DFT results

HSE run on monoclinic Cs2I3O8(IO3) in P2_1, temperature: 300 finished: lattice thermal conductivity along c at 300 K by the Boltzmann equation in HSE06 = 0.63 W/(m K)
HSE run on monoclinic CaCo2O4 in P2_1/m, temperature: 300 finished: lattice thermal conductivity along c at 300 K by the Boltzmann equation in HSE06 = 17.64 W/(m K)
HSE run on triclinic BaGa2SiS6 in P1, temperature: 300 finished: lattice thermal conductivity along c at 300 K by the Boltzmann equation in HSE06 = 0.85 W/(m K)
HSE run on orthorhombic NiPtS2 in Pmna, temperature: 300 finished: lattice thermal conductivity along c at 300 K by the Boltzmann equation in HSE06 = 58.64 W/(m K)
HSE run on rhombohedral MgNi3O7 in R-3, temperature: 300 finished: lattice thermal conductivity along c at 300 K by the Boltzmann equation in HSE06 = 10.39 W/(m K)
HSE run on monoclinic yttrium disilicate (Y2Si2O7) in P2_1/m, temperature: 300 finished: lattice thermal conductivity along c at 300 K by the Boltzmann equation in HSE06 = 6.64 W/(m K) [expt.: Y2Si2O7 (C2/m): thermal conductivity 6.5 W/(m K) (polycrystal, 295 K, TDTR on single grains)]
HSE run on orthorhombic Zn2Ge5N8 in Pmn2_1, temperature: 300 finished: lattice thermal conductivity along c at 300 K by the Boltzmann equation in HSE06 = 79.24 W/(m K)
HSE run on B3 magnesium sulfide, temperature: 300 finished: lattice thermal conductivity along c at 300 K by the Boltzmann equation in HSE06 = 42.28 W/(m K)
HSE run on cubic K4Tl4Al6Si6O24ClF in P23, temperature: 300 finished: lattice thermal conductivity along c at 300 K by the Boltzmann equation in HSE06 = 1.23 W/(m K)
HSE run on LuCu3In2O6 in C2/m, temperature: 300, grain: 50 finished: lattice thermal conductivity along c at 300 K by the Boltzmann equation in HSE06 = 30.19 W/(m K), share of the lattice thermal conductivity in HSE06 at 300 K that is left in grains of 50 nm = 29 %
HSE run on CuBe2AlTe4 in I-4, temperature: 300 finished: lattice thermal conductivity along c at 300 K by the Boltzmann equation in HSE06 = 17.13 W/(m K)
HSE run on delafossite CuRhO2 in R-3m, temperature: 300 finished: lattice thermal conductivity along c at 300 K by the Boltzmann equation in HSE06 = 99.98 W/(m K)